Simulation summary

Cs2Sb [Pnma], (110) surface, 8.8 Å film by HSE06 → computed direct band gap 0.170 eV
BiAgOSe [P4/nmm, No. 129], (101)-oriented surface, 3.7 Å thin film by HSE06 → computed direct band gap 1.760 eV
ordered In0.5GaAl0.5O3 [C2/c, No. 15], (100)-oriented surface, 9.3 Å thin film by sX-LDA → computed direct band gap 4.006 eV
CdTlAsBr6 [P312, No. 149], (11-20)-oriented surface, 6.9 Å thin film by HISS+SOC → computed direct band gap 4.059 eV
NbCuK2S4 [Fddd, No. 70] by r²SCAN → computed direct band gap 2.417 eV
SbPS4 [C222_1, No. 20] by HISS+SOC → computed direct band gap 3.148 eV
Sn2ZrS6 [P-31m, No. 162], 2D sheet, 3-layer by GW (G₀W₀@PBE) → computed direct band gap 2.011 eV
CoPSe [Pbca, No. 61], (001)-oriented surface, 16.6 Å thin film by HSE12 → computed direct band gap 1.832 eV
SnBa5S6 [C2/m, No. 12], (010)-oriented surface, 6.6 Å thin film by SCAN+rVV10 → computed direct band gap 1.543 eV
CdZn3S4 [R3m], (11-20) surface, 7.7 Å film by LDA → computed direct band gap 2.100 eV; vs lab value: Cd0.25Zn0.75S (alloy, P63mc): band gap = 3.2 eV (film, optical absorption)
GaRbCs2F6 [Fm-3m, No. 225], (110)-oriented surface, 12.9 Å thin film by HISS → computed direct band gap 7.970 eV
ordered In0.25Al0.75N [R3m, No. 160], (11-20)-oriented surface, 6.4 Å thin film by LDA → computed direct band gap 1.417 eV
ordered ZnS0.8Se0.2 [I-4m2, No. 119], (100)-oriented surface, 3.8 Å thin film by HSE06 → computed direct band gap 3.719 eV
AgYS2 [P3m1, No. 156], (11-20)-oriented surface, 6.0 Å thin film by HISS → computed direct band gap 3.590 eV
Hg2Zn3Se3Te2 [R3m], (11-20) surface, 6.3 Å film by HSE06 → computed direct band gap 2.030 eV
Pb3SnSe4 [C2/m], (010) surface, 4.3 Å film by LDA → computed direct band gap 1.355 eV
Zn2PbSrO2S2 [P3m1, No. 156], 2D sheet, 1 monolayer by LDA → computed direct band gap 1.010 eV
Ca2SrTe3 [Immm, No. 71] by LDA → computed direct band gap 2.161 eV
Cd3Zn2S3Se2 [Imm2], (100) surface, 6.0 Å film by HISS → computed direct band gap 2.759 eV
LaO2 [Immm, No. 71], (100)-oriented surface, 11.1 Å thin film by r2SCAN+rVV10 → computed direct band gap 1.662 eV
KBiS2 [P-3m1], (10-10) surface, 14.0 Å film by GGA-PBEsol → computed direct band gap 1.712 eV; vs lab value: bulk KBiS2 (alloy, Fm-3m): band gap = 1.23 eV (diffuse reflectance)
ScHfTaO6 [P42nm], (100) surface, 9.6 Å film by HSE06 → computed direct band gap 5.336 eV
LiSbO3 [R-3c, No. 167], (11-20)-oriented surface, 7.8 Å thin film by HISS → computed direct band gap 3.676 eV
PbSr2 [Pnma, No. 62], (001)-oriented surface, 20.2 Å thin film by HISS+SOC (remark: doubtful: the gap is so narrow that the bands may be crossed or inverted) → computed direct band gap 0.028 eV
LaHCl2 [R3m, No. 160] by HISS+SOC → computed direct band gap 6.339 eV
ordered Rb0.5K0.5SbS2 [C2, No. 5], (100)-oriented surface, 19.0 Å thin film by r²SCAN → computed direct band gap 1.979 eV
InBiTe2 [R-3m], (11-20) surface, 9.0 Å film by r²SCAN → computed direct band gap 0.527 eV
Ba2OHI, (100) film, about 12 Å thick (on the ordered crystal's own axes), with Sr for the outermost Ba by sX-LDA → computed direct band gap 3.891 eV
BiBaS2F [P4/nmm, No. 129], (100)-oriented surface, 10.3 Å thin film by r²SCAN (remark: doubtful: the gap is so narrow that the bands may be crossed or inverted) → computed direct band gap 0.464 eV
Ba6PtS5 [C2/m], (010) surface, 6.7 Å film by HSE06 → computed direct band gap 1.685 eV
BiPO4 [Cmcm, No. 63], (100)-oriented surface, 7.0 Å thin film by HSEsol → computed direct band gap 5.733 eV
CsPb2F5 [I4/mmm] by HSE06 → computed direct band gap 4.922 eV